Computed values

Formula & Symmetry & Case & Theory & Remark & Result & experiment \\
\hline
Ba2N6IBr & Pm & - & hybrid DFT (HSE06) & - & formation energy per atom -0.79 eV atom⁻¹ & - \\
trigonal Ni$_{2}$PtAl$_{3}$ & P3m1, #156 & - & HSE03 & - & N(E) within ~0.2 eV of E$_{F}$ 0.368 states/eV per atom & - \\
tetragonal Mg$_{3}$TiRh$_{4}$ & P4/mmm, #123 & ε_[001] = +2.4%, uniaxial & r²SCAN-L & doubtful & E$_{strained}$ − E$_{unstrained}$ 2.661 meV/atom & - \\
WRu2Zn & Fm-3m & - & RPA@r²SCAN & - & formation energy per atom -0.14 eV atom⁻¹ & - \\
ZrTi3B2 & P-1 & +1.5% biaxial strain in the (100) plane, other dimensions held & PET-MAD-S 1.6 (machine-learned potential) & - & E$_{strained}$ − E$_{unstrained}$ 5.861 meV/atom; average in-plane stress (σ$_{xx}$ + σ$_{yy}$)/2 (tensile > 0) 4.338 GPa & - \\
monoclinic MgGeSbAs & C2, #5 & C2 chemical order, 67% hetero-pairs & MACE-MPA-0 (machine-learned potential) & - & V/N 28.6 A^3/atom & - \\
LiTaRhTl & F-43m & - & sX-LDA & - & m$_{e}$* 1.83 mₑ & - \\
monoclinic TaRe$_{3}$S$_{5}$Te$_{3}$ & Pm, #6 & - & DFT (LDA) & doubtful: it includes the strain energy of another functional's geometry & formation energy per atom -0.53 eV atom⁻¹ & - \\
rhombohedral silver indium diselenide & R$\bar{3}$m, #166 & under +3.6% shear between [0001] and [11$\bar{2}$0] & DFT (LDA) & - & N(E) within ~0.2 eV of E$_{F}$ 0.252 states/eV per atom; mean Fermi velocity ⟨v$_{F}$⟩ 3.927 10⁵ m/s & - \\
orthorhombic BaZn$_{2}$O$_{3}$ & Immm, #71 & - & DFT (PBEsol) & - & static dielectric constant ε$_{0}$ 26.0 & - \\
Al4BAs5 & I-4m2 & - & hybrid DFT (HSE06) & - & density 3.921 g/cm^3; nearest-neighbor distance averaged over all atoms 2.367 angstrom; unit-cell edge length a 3.860 angstrom; c-axis lattice parameter 28.04 angstrom; mean distance d$_{avg}$ of the 4 nearest atoms from the As site 2.389 angstrom & - \\
orthorhombic Si$_{5}$Ge$_{4}$Sn & Imm2, #44 & ε_[001] = -2.4%, uniaxial & GFN1-xTB (tight binding) & doubtful: the gap is so narrow that the bands may be crossed or inverted & calculated band gap 0.04 eV & - \\
cubic Ni$_{4}$AgSe$_{8}$ & F$\bar{4}$3m, #216 & ε_[111] = +2.4%, uniaxial & hybrid DFT (HSE06) & - & N(E) within ~0.4 eV of E$_{F}$ 0.418 states/eV per atom; E$_{strained}$ − E$_{unstrained}$ 2.702 meV/atom; uniaxial stress (+ tensile, − compressive) 1.809 GPa & - \\
tetragonal Sc$_{2}$MnFeIr$_{2}$Al$_{2}$ & P$\bar{4}$m2, #115 & - & r²SCAN+rVV10 & doubtful & V/N 15.1 A^3/atom & - \\
rock-salt rubidium hydride & - & - & r²SCAN+rVV10 & - & VRH shear modulus G 8.98 GPa; isotropic Young's modulus in the Voigt–Reuss–Hill (VRH) scheme 21.86 GPa; c$_{11}$ 30.92 GPa; c$_{12}$ 3.92 GPa; c$_{44}$ 6.79 GPa & - \\
In2Ga3P4Sb & R3m & - & mBEEF & - & calculated band gap 0.00 eV & - \\
rhombohedral Al$_{6}$Si$_{5}$ & R$\bar{3}$c, #167 & - & DFT (r2SCAN) & - & Debye temperature derived from elastic moduli 569.2 K & - \\
C54 TiGe2 & Fddd & -1.5% uniaxial strain along [010] & DFT (r2SCAN) & - & unit-cell edge length a 5.044 angstrom; b-axis lattice constant 8.493 angstrom; c-axis lattice parameter 8.759 angstrom; density 6.838 g/cm^3; nearest-neighbor distance averaged over all atoms 2.621 angstrom; d$_{min}$(Ge–first shell) 2.621 angstrom & TiGe2 (Fddd): a = 8.611, b = 5.031, c = 8.789 Å (powder XRD, on the paper's own axes); unstrained TiGe2 (TiSi2 type, Fddd): density 6.69 g/cm³ (X-ray) \\
Ba2RuFeO6 & Fm-3m & +1.5% uniaxial strain along [111] & AM05 & - & net magnetization 0.68 μB/atom & - \\
triclinic BeK$_{2}$SiTeSe$_{3}$ & P1, #1 & - & DFT (PBEsol) & - & V/N 27.2 A^3/atom & - \\
tetragonal Zr$_{3}$Pd$_{5}$ & P4/mmm, #123 & ε_[110] = +2.25%, uniaxial & r²SCAN-L & - & N(E) within ~0.2 eV of E$_{F}$ 0.548 states/eV per atom & - \\
orthorhombic NbWRuCo$_{5}$ & Pmm2, #25 & - & MACE-MPA-0 (machine-learned potential) & - & lowest zone-center optical phonon frequency (negative if imaginary) 123.6 cm-1 & - \\
orthorhombic Al$_{6}$AsS$_{4}$ & Cmcm, #63 & - & DFT (PBEsol) & without LO-TO splitting & maximum zone-center phonon frequency (no LO-TO splitting) 421 cm-1 & - \\
Ag2 Ge1 S2 Se2 Zn1 & Fmm2 & - & hybrid DFT (HSE06) & - & V/N 23.4 A^3/atom & - \\